How well do first-principles methods describe C14H8Hg2I4S6 (P-1)?

Volume
- calculated, r2SCAN+D3(BJ): 18.06 Å³/atom
- calculated, PET-OMat-S+D3(BJ) (machine-learned potential): 17.74 Å³/atom
- calculated, rVV10: 17.89 Å³/atom
- measured: 17.91 Å³/atom (100 K, diffraction)